Calculated properties

cubic SrTiO₃, relaxed from Pmmm; LDA; cell volume per atom 12 Å³/atom [lab value: volume 11.91 Å³/atom (diffraction)]
rocksalt TiN (space group No. 225), (001) plane strained biaxially by +1.5%; MEAM (force field); cell volume per atom 10 Å³/atom [lab value: unstrained TiN (Fm-3m): volume 9.51 Å³/atom (diffraction)]
α-CsPbI₃; TPSS; cell volume per atom 52 Å³/atom [lab value: CsPbI3 (Pnma): volume 44.51 Å³/atom (295 K, diffraction)]
Pb2STe (space group Pm); PET-MAD-S 1.6 (machine-learned potential); cell volume per atom 33 Å³/atom
RuOs (space group No. 65); PBE; cell volume per atom 15 Å³/atom
MoReS₄ (space group No. 164); PBE+D3(BJ); cell volume per atom 17 Å³/atom
TiMo₃S₈ (space group No. 187); vdW-DF-cx; cell volume per atom 18 Å³/atom
Ti2S3Se (space group P3m1); rev-vdW-DF2; cell volume per atom 20 Å³/atom